First-principles data

| compound | space group | case | experiment | theory | result |
|---|---|---|---|---|---|
| WMoCo6 | P-6m2 | at 5 GPa | - | DFT (PBEsol) | near-Fermi-level density of states (DOS, window half-width ≈ 0.2 eV) 0.820 states/eV per atom; degree of spin polarisation around E_F -3.36 %; largest on-site spin moment 0.296 μ_B |
| MgAg6 | I4/mmm, No. 139 | - | - | DFT (PBEsol) | near-Fermi-level density of states (DOS, window half-width ≈ 0.2 eV) 0.281 states/eV per atom |
| Sn2Ge3Si3 | Cm, No. 8 | - | - | DFT (PBE) | near-Fermi-level density of states (DOS, window half-width ≈ 0.2 eV) 0.037 states/eV per atom |
| TaNbO2S2 | Cm, No. 8 | +0.8% biaxial strain in the (100) plane | - | rev-vdW-DF2 | near-Fermi-level density of states (DOS, window half-width ≈ 0.2 eV) 0.434 states/eV per atom |
| TiCu | R-3m, No. 166 | - | - | LDA+SOC | near-Fermi-level density of states (DOS, window half-width ≈ 0.2 eV) 1.223 states/eV per atom |
| HfSnS2Se2 | - | free-standing 2D crystal | - | DFT (PBE) | near-Fermi-level density of states (DOS, window half-width ≈ 0.2 eV) 0.123 states/eV per atom |
| TiPtSiP | P4/nmm, No. 129 | on the lattice of ZrPtSiP | - | DFT (PBE) | near-Fermi-level density of states (DOS, window half-width ≈ 0.2 eV) 0.517 states/eV per atom |
| V3RuCo2Si3 | Imm2, No. 44 | - | - | DFT (PBEsol) | near-Fermi-level density of states (DOS, window half-width ≈ 0.2 eV) 0.521 states/eV per atom |
| ZnGeN2 | P-6m2, No. 187 | on the lattice of ZnSiN2 | - | LDA (VWN) | near-Fermi-level density of states (DOS, window half-width ≈ 0.2 eV) 0.276 states/eV per atom; Fermi velocity averaged over the Fermi surface 4.387 10⁵ m/s |
| Li2NiIn | F-43m, No. 216 | +1.2% biaxial strain in the (111) plane | - | DFT (PBEsol) | near-Fermi-level density of states (DOS, window half-width ≈ 0.2 eV) 0.467 states/eV per atom; Fermi velocity averaged over the Fermi surface 6.757 10⁵ m/s; elastic strain energy 1.628 meV per atom; average in-plane normal stress (+ tensile, − compressive) 1.700 GPa |
| Ca2FeTeO6 | Fm-3m, No. 225 | - | - | DFT (PBEsol) | near-Fermi-level density of states (DOS, window half-width ≈ 0.2 eV) 0.365 states/eV per atom; degree of spin polarisation around E_F -94.35 %; largest on-site spin moment 3.596 μ_B |
| LaFe2BiO6 | R32 | - | - | DFT (PBEsol) | near-Fermi-level density of states (DOS, window half-width ≈ 0.2 eV) 0.577 states/eV per atom; degree of spin polarisation around E_F -62.89 %; largest on-site spin moment 2.564 μ_B |
| Hf4TiB5 | Immm | on the lattice of Hf4TiC5 | - | r2SCAN meta-GGA | near-Fermi-level density of states (DOS, window half-width ≈ 0.2 eV) 0.470 states/eV per atom |
| TmAu2In | Fm-3m | on the lattice of TmCu2In | - | PBE+U | near-Fermi-level density of states (DOS, window half-width ≈ 0.2 eV) 0.405 states/eV per atom; Fermi velocity averaged over the Fermi surface 8.698 10⁵ m/s; degree of spin polarisation around E_F -4.79 %; largest on-site spin moment 1.043 μ_B |
| Fe5Rh4Co | P4/m | - | - | SCAN | near-Fermi-level density of states (DOS, window half-width ≈ 0.2 eV) 0.785 states/eV per atom; degree of spin polarisation around E_F -75.67 %; largest on-site spin moment 3.373 μ_B |
| Ni3Al | Pm-3m, No. 221 | on the lattice of Pt3Al | unstrained Ni3Al (cubic Cu3Au type (L1_2), Pm-3m): ordered moment 0.075 μB (for Ni, magnetisation) | DFT (PBEsol) | near-Fermi-level density of states (DOS, window half-width ≈ 0.2 eV) 1.133 states/eV per atom; Fermi velocity averaged over the Fermi surface 1.934 10⁵ m/s; degree of spin polarisation around E_F -63.38 %; largest on-site spin moment 0.311 μ_B |